Formula & Symmetry & Case & Method & Theoretical direct band gap [eV] & observed \\
\hline
Ba$_{3}$ZrSn$_{2}$O$_{9}$ & Cmmm, no. 65 & - & AM05 & 2.001 & - \\
defect chalcopyrite CdGa$_{2}$Se$_{4}$ & I$\bar{4}$, no. 82 & -1% isotropic strain within the (110) plane & PBEsol & 1.334 & unstrained CdGa2Se4 (thiogallate, I-4): smallest direct gap = 2.32 eV (300 K, allowed transition, optical) \\
Cd2I3Cl & R-3m & +1.6% biaxial strain in the (0001) plane, other dimensions held & PBEsol+D3(BJ) & 1.872 & - \\
La2Y3LuO9 & Cm & -3% biaxial strain in the (100) plane, other dimensions held & PBE & 3.784 & - \\
SrTiO$_{3}$ & R3m, no. 160 & - & PBEsol & 2.315 & SrTiO3 (cubic perovskite, Pm-3m): smallest direct gap = 3.75 eV \\
MgGeO$_{2}$ & P4mm, no. 99 & keeping the MgSnO$_{2}$ lattice & LDA & 2.340 & - \\
YScGaN$_{3}$ & P3m1, no. 156 & keeping the YScInN$_{3}$ lattice & PBEsol & 1.839 & - \\
Sr2AgGaO4 & P4/mmm & - & PBE & 1.722 & - \\
AgAuHgSiTe$_{4}$ & I$\bar{4}$, no. 82 & - & PBEsol0 & 0.867 & - \\
rock-salt LiH & - & - & GW (G0W0@PBE) & 4.913 & - \\
LaYAl$_{2}$O$_{6}$ & Imm2, no. 44 & - & HSE06@PBE & 6.007 & - \\
CsGeI$_{3}$ & Pm$\bar{3}$m, no. 221 & keeping the CsSnI$_{3}$ lattice & GW (G0W0@PBE) & 1.334 & unstrained CsGeI3 (R3m): band gap = 1.63 eV \\
MgCdSSe & R3m & - & LDA & 1.448 & - \\
ordered In$_{0.5}$Al$_{0.5}$P$_{0.75}$As$_{0.25}$ & Pm, no. 6 & - & GW (G0W0@PBE) & 1.677 & - \\
Pb4SeTe3 & P3m1 & - & HSEsol & 1.435 & - \\
Sc2GaN3 & P-3m1 & - & WC & 1.955 & - \\
CdZnSe2 & P-4m2 & - & PBEsol & 0.702 & CdZnSe2 (alloy, F-43m): band gap = 2.1 eV (experimental value quoted from Adachi's 2009 compilation) \\
ordered PbZnS$_{0.5}$Se$_{1.5}$ & Pm, no. 6 & - & r2SCAN+rVV10 & 0.967 & - \\
A-La$_{2}$O$_{3}$ & - & under biaxial strain of +1% in the (0001) plane, other dimensions fixed & HSE06 & 5.411 & La2O3 (C-form, Ia-3): optical gap = 5.6 eV (film, onset of strong absorption, UV absorption edge) \\
In3GaAl2P6 & P3m1 & - & PBE0@PBE & 2.318 & - \\
cassiterite (SnO$_{2}$) & - & +1% isotropic strain within the (001) plane & HSE06@PBE & 2.622 & unstrained SnO2 (rutile, P42/mnm): band gap = 3.8 eV (powder, UV-vis-NIR diffuse reflectance) \\
HfSiO$_{4}$ & I4$_{1}$md, no. 109 & P = 15 GPa & revTPSS & 3.450 & - \\
AlB$_{3}$N$_{3}$As & Pmm2, no. 25 & keeping the AlB$_{3}$N$_{3}$P lattice & HSE06 & 1.641 & - \\
PbAl$_{2}$ZrO$_{6}$ & I$\bar{4}$2m, no. 121 & P = 5 GPa & revTPSS & 2.749 & - \\